PBEsol run on Be2Hg2ZnS5 (I-4m2) finished: lowest optical phonon frequency at Γ (imaginary shown as negative) = 24.47 1/cm
MS0 run on Sr3SeTe2 (P-3m1) finished: volume per atom = 35.8 Å³ per atom
r2SCAN run on B5N2P2As (I-4m2) finished: volume per atom = 9.6 Å³ per atom
vdW-DF2 run on zircon-type ScVO4 (I41/amd) finished: lowest optical phonon frequency at Γ (imaginary shown as negative) = 101.7 1/cm
PBEsol run on CuSiP2 (P-4m2) finished: incompressibility = 105 GPa
r²SCAN+SOC run on BaCdSn (Imm2) (remark: doubtful: it includes the strain energy of another functional's geometry) finished: formation enthalpy = -0.60 eV atom⁻¹
PBEsol run on Mg2Sc6C (Fm-3m) (remark: without LO-TO splitting) finished: highest optical phonon frequency at Γ = 458 1/cm
PBEsol run on MnSnF6 (R-3) (remark: not the ground state; doubtful: two programs disagree under PBEsol) finished: volume per atom = 15.3 Å³ per atom; vs observed: volume 14.93 Å³/atom (diffraction)
rev-vdW-DF2 run on MgTe (P-3m1) finished: lowest optical phonon frequency at Γ (imaginary shown as negative) = 57.67 1/cm, lattice thermal conductivity (κxx + κyy + κzz)/3 at 300 K = 4.363 W/(m·K), lattice thermal conductivity perpendicular to the c axis at 300 K = 6.026 W/(m·K), c-axis lattice thermal conductivity at 300 K = 1.036 W/(m·K), isotopically pure lattice thermal conductivity κ_pure at 300 K, averaged over x, y and z = 4.439 W/(m·K)
SevenNet-l3i5 (machine-learned potential) run on SnPtO4 (I41md) finished: lowest optical phonon frequency at Γ (imaginary shown as negative) = 40.58 1/cm
r2SCAN run on LaCd2SnGe (I4mm) finished: DOS within ~0.2 eV of EF = 0.340 states/eV per atom, isotropically averaged Drude plasma energy = 4.694 eV, ab-plane unscreened plasma frequency = 4.004 eV, c-axis Drude plasma frequency = 5.833 eV, directionally averaged resistivity–mean free path product = 18.53 10⁻¹⁶ Ω m², basal-plane ρλ = 22.87 10⁻¹⁶ Ω m²
HSE06 run on Pt2CuIn (I4/mmm) (remark: doubtful: it includes the strain energy of another functional's geometry) finished: formation enthalpy = -0.54 eV atom⁻¹
r2SCAN run on Ba4PCl5 (Immm) finished: volume per atom = 36.1 Å³ per atom
PBEsol run on Ba2FeWO6 (Fm-3m) finished: magnetic moment = 0.40 Bohr magnetons per atom
LAK run on NbPd2 (Immm) (remark: doubtful: it includes the strain energy of another functional's geometry) finished: formation enthalpy = -0.28 eV atom⁻¹
GW (G0W0 from r²SCAN) run on Cu2CdSiS4 (Pmn21), -0.75% uniaxial strain along [010] (remark: doubtful: the differences between the cells may be largely numerical noise or rounding) finished: computed direct band gap = 1.887 eV; vs observed: unstrained Cu2CdSiS4 (Pmn21): optical gap 2.52 eV (at an unstated temperature, by diffuse reflectance spectroscopy)
r2SCAN run on Al3NPAs (Imm2), uniaxially strained by -0.5% along [010] finished: lowest optical phonon frequency at Γ (imaginary shown as negative) = 112.5 1/cm, lattice thermal conductivity (κxx + κyy + κzz)/3 at 300 K = 26.00 W/(m·K), isotopically pure lattice thermal conductivity κ_pure at 300 K, averaged over x, y and z = 26.00 W/(m·K)
WC run on LaCuNiGe2 (I-4m2) finished: DOS within ~0.2 eV of EF = 0.450 states/eV per atom
r2SCAN run on Be2Zn2TeSe3 (Pm), (100) biaxial strain, ε = +1% finished: strain-induced change in total energy = 1.924 meV atom⁻¹, average in-plane stress (tensile positive) = 1.425 GPa
WC run on MnRuPtAl (F-43m) finished: DOS within ~0.2 eV of EF = 0.592 states/eV per atom, mean Fermi velocity ⟨vF⟩ = 1.846 10⁵ m/s, degree of spin polarisation around EF = 96.41 %, max. atomic spin moment ms = 3.313 μB
PET-OMAD-S (machine-learned potential) run on AgInC4N4 (P-43m), at 6 gigapascals finished: volume per atom = 22.5 Å³ per atom
r²SCANh run on MgCdS2 (P-4m2) finished: computed direct band gap = 3.229 eV
HISS run on B2 CoFe (Pm-3m), -2.4% biaxial strain in the (110) plane finished: computed electronic band gap = 0.00 eV; vs observed: unstrained CoFe (phase not stated): band gap 0 eV (metallic, no gap)
r2SCAN run on Ga2AlAs3 (P-3m1) finished: formation enthalpy = -0.11 eV atom⁻¹
LDA run on RbCl2F (P4/mmm) finished: volume per atom = 24.3 Å³ per atom
r2SCAN run on BeCdZn3Se5 (Imm2) finished: static εr = 9.5
HSE06 run on GaAl2N3 (I-4m2), -3% uniaxial strain along [001] finished: computed electronic band gap = 4.51 eV; vs observed: GaAl2N3 (alloy, P63mc): band gap 4.87 eV (film, optical transmittance and reflectance)
PBEsol run on Li2YBiTe4 (P2/m) finished: computed direct band gap = 1.400 eV
r2SCAN run on TiV2Ru (F-43m), at 3 gigapascals (remark: without LO-TO splitting) finished: highest optical phonon frequency at Γ = 291 1/cm
PET-OMAD-S (machine-learned potential) run on PbSi3CGe3 (Amm2) finished: formation enthalpy = 0.43 eV atom⁻¹
PBEsol run on GaAl3N2Bi2 (Cmm2) finished: DOS within ~0.2 eV of EF = 0.225 states/eV per atom
PBEsol+D3 run on Al3InP2AsSb (P1) (remark: doubtful) finished: electron effective mass m* = 0.24 m_e